First-principles data

formula	space group	case	method	remark	computed electronic band gap [eV]	experiment
rock-salt MgS	-	-	GW (G0W0@PBE)	-	4.25	-
LaYSc2O6	P4/mmm	-	r²SCAN+rVV10	-	3.01	-
LaRu2Ge2	I4/mmm	at 8 GPa	RPBE	-	0.00	-
KLiAu2S2	Amm2	-	WC	-	1.79	-
BaSr2Nb3O9	P-3m1	-	AM05	-	0.00	-
As2AlB3N6	P3m1	at 1 GPa	GFN1-xTB (tight binding)	-	0.00	-
SnGeTe2	Pm	-	HSE06 hybrid DFT	doubtful: the step to a band edge, which was taken from another method's bands, may not hold here	0.53	-
RbZn4As3	P4/mmm	-	DFT (PBEsol)	-	0.00	band gap = 0.58 eV (polycrystal, Arrhenius fit of intrinsic resistivity above 595 K)